{"formula": "tetragonal Ra2MgF6(1 0 0) surface", "sg": "I4/mmm", "case": "4.1 Å film", "xc": "HSE12", "calculated energy band gap [eV]": 8.40}
{"formula": "rhombohedral BaZrP2", "sg": "R-3m", "xc": "PET-OMAD-S (machine-learned potential)", "remark": "without LO-TO splitting", "top zone-centre optical mode [cm⁻¹]": 301}
{"formula": "Ga3AlN4", "sg": "Pmm2", "case": "O substituting for N (next to 1 Al and 3 Ga), 1 in 16", "xc": "DFT-PBEsol", "calculated maximum bandgap in the neighbourhood of the Fermi energy [eV]": 1.927, "calculated HOMO-LUMO energy gap ΔEHL [eV]": 0.000, "observed": "Al0.25Ga0.75N (alloy): optical gap = 4.2 eV (film, nanostructure, 10 K, approximate absorption edge, waveguide layer in GaN quantum dot heterostructure, photoluminescence excitation)"}
{"formula": "triclinic MnFe4Ni", "sg": "P-1", "xc": "DFT-PBEsol", "remark": "doubtful", "unit-cell edge length a [Å]": 2.454, "b [Å]": 4.218, "cell length c [Å]": 6.429}
{"formula": "cubic NbRhSb", "sg": "F-43m", "xc": "DFT-r2SCAN", "average volume per atom [Å3/atom]": 19.8}
{"formula": "orthorhombic Ta5WMo6", "sg": "Immm", "case": "neutral antisite tungsten on the tantalum sublattice (W(Ta)) (site 3 of 3), 24-atom cell, from the pure elements", "xc": "DFT-PBEsol", "formation enthalpy [eV]": 0.18}
{"formula": "MoCo2", "sg": "Cmcm", "case": "(001) surface, 6.1 Å film", "xc": "DFT-r2SCAN", "remark": "doubtful: it includes the strain energy of another functional's geometry", "surface energy per unit area [J/m^2]": 2.42}
{"formula": "monoclinic InGa5PAs5", "sg": "Pm", "case": "neutral gallium vacancy defect (Vac(Ga)) (site 3 of 5), 24-atom cell, from the pure elements", "xc": "SevenNet-0 (machine-learned potential)", "formation enthalpy [eV]": 2.19}
{"formula": "monoclinic Y8Zn2In(0 1 0) surface", "sg": "C2/m", "case": "7.7 Å film", "xc": "DFT-r2SCAN", "surface energy per unit area [J/m^2]": 1.00}
{"formula": "monoclinic NiAu2Sn4", "sg": "C2/m", "xc": "DFT (LDA)", "electronic DOS in a window of about ±0.2 eV centered on the Fermi energy [states/eV per atom]": 0.384}
{"formula": "Ga4Al3P4As3", "sg": "Cm", "case": "neutral O interstitial, 42-atom cell", "xc": "DFT-HSE06", "maximum host-atom displacement Δr_max [Å]": 0.448}
{"formula": "tetragonal ordered YNi2Ge1.5Si0.5", "sg": "P-4m2", "xc": "DFT-r2SCAN", "electronic DOS in a window of about ±0.4 eV centered on the Fermi energy [states/eV per atom]": 0.501}
{"formula": "Pb4SnSe5", "sg": "C2/m", "case": "(100) surface, 12.4 Å film", "xc": "HISS+SOC", "remark": "doubtful: it includes the strain energy of another functional's geometry", "surface energy per unit area [J/m^2]": 0.27}
{"formula": "orthorhombic BiIO4", "sg": "Pca21", "case": "oxygen-site selenium (Se(O)) (site 2 of 4), 1 in 16", "xc": "HSE06+D3(BJ)", "remark": "doubtful: it includes the strain energy of another functional's geometry", "substitutional energy [eV]": 2.95}
{"formula": "tetragonal TiTe", "sg": "P4/nmm", "case": "two-dimensional (2D) nanosheet, 4 layers", "xc": "DFT (LDA)", "electronic DOS in a window of about ±0.2 eV centered on the Fermi energy [states/eV per atom]": 0.835}
{"formula": "beta-Nb2C", "sg": "P-31m", "case": "Hf substituting for Nb, 1 in 18", "xc": "DFT-HSE06", "electronic DOS in a window of about ±0.4 eV centered on the Fermi energy [states/eV per atom]": 0.374}
{"formula": "orthorhombic V2Ni3(1 0 0) surface", "sg": "Cmcm", "case": "19.0 Å film", "xc": "DFT-PBEsol", "WF [eV]": 4.92}
{"formula": "HfCo2NiSi5", "sg": "P3m1", "case": "Ge substituting for Si (site 5 of 5), 1 in 20", "xc": "DFT-r2SCAN", "electronic DOS in a window of about ±0.4 eV centered on the Fermi energy [states/eV per atom]": 0.350}
{"formula": "rhombohedral NiGeO3", "sg": "R-3", "xc": "r²SCAN+rVV10", "average volume per atom [Å3/atom]": 9.5}
{"formula": "monoclinic Hg2Tl4TeO", "sg": "P2/m", "xc": "DFT-r2SCAN", "remark": "doubtful: it relaxed to a cell whose proportions differ from the given one's by over 8%", "calculated energy band gap [eV]": 0.00}
{"formula": "MgZn3O4", "sg": "Pmc21", "case": "N substituting for O (site 1 of 4), 12.5% N", "xc": "DFT-HSE06", "remark": "doubtful: the k-mesh, or the interpolation on it, may be too coarse", "calculated maximum bandgap in the neighbourhood of the Fermi energy [eV]": 1.862, "net spin magnetisation per cell [μB]": 0.500, "largest atomic spin magnetic moment [μB]": 0.245, "observed": "Mg0.25Zn0.75O (alloy, wurtzite, P63mc): band gap = 3.8 eV (film, 300 K, optical absorption)"}
{"formula": "rhombohedral HgInPSe(11-20) surface", "sg": "R3m", "case": "10.5 Å film", "xc": "BEEF-vdW", "ionization energy [eV]": 5.56}
{"formula": "monoclinic Cd3Zn3Se5Te", "sg": "Cm", "xc": "DFT-r2SCAN", "ΔHf [eV/atom]": -0.74}
{"formula": "orthorhombic Ag2Cu3Al8(1 1 0) surface", "sg": "Cmmm", "case": "6.8 Å film", "xc": "AM05", "WF [eV]": 4.17}
{"formula": "hexagonal Hf5Ge3", "sg": "P63/mcm", "case": "hafnium-site lanthanum (La(Hf)) (8-fold site), 1 in 20", "xc": "DFT-HSE06", "electronic DOS in a window of about ±0.4 eV centered on the Fermi energy [states/eV per atom]": 0.383}
{"formula": "Mo3B2", "sg": "P4/mbm", "case": "Gd substituting for Mo (12-fold site), 1 in 18", "xc": "DFT-PBEsol", "substitutional energy [eV]": 2.57}
{"formula": "Mn2FeCo", "sg": "I4/mmm", "case": "Re substituting for Mn, 1 in 16", "xc": "DFT-PBEsol", "remark": "doubtful", "electronic DOS in a window of about ±0.4 eV centered on the Fermi energy [states/eV per atom]": 0.991, "spin polarisation in the vicinity of the Fermi level [%]": -6.80, "net spin magnetisation per cell [μB]": 1.876, "largest atomic spin magnetic moment [μB]": 2.028}
{"formula": "monoclinic Sn2OFBr", "sg": "C2/m", "case": "tin-site bismuth (Bi(Sn)), 1 in 12", "xc": "DFT-HSE06", "calculated maximum bandgap in the neighbourhood of the Fermi energy [eV]": 1.962, "calculated HOMO-LUMO energy gap ΔEHL [eV]": 0.000}
{"formula": "SrMgAu2Ga2", "sg": "P-3m1", "case": "In substituting for Mg, 1 in 9", "xc": "DFT-HSE06", "electronic DOS in a window of about ±0.4 eV centered on the Fermi energy [states/eV per atom]": 0.331}
{"formula": "hexagonal AuCu2", "sg": "P63/mmc", "xc": "DFT-PBEsol", "electronic DOS in a window of about ±0.4 eV centered on the Fermi energy [states/eV per atom]": 0.322}
{"formula": "tetragonal Sr2MnO3F", "sg": "P4/nmm", "xc": "MACE-MPA-0 (machine-learned potential)", "remark": "not the ground state", "C44 [GPa]": 33.65, "ν (Hill average)": 0.303, "longitudinal sound velocity vl (polycrystalline) [km s⁻¹]": 5.522, "transverse acoustic velocity vT in polycrystalline form [km s⁻¹]": 2.933, "elastic Debye temperature θD [K]": 399.9}
{"formula": "tetragonal Fe7Ni", "sg": "P4/mmm", "xc": "DFT-PBEsol", "calculated energy band gap [eV]": 0.00}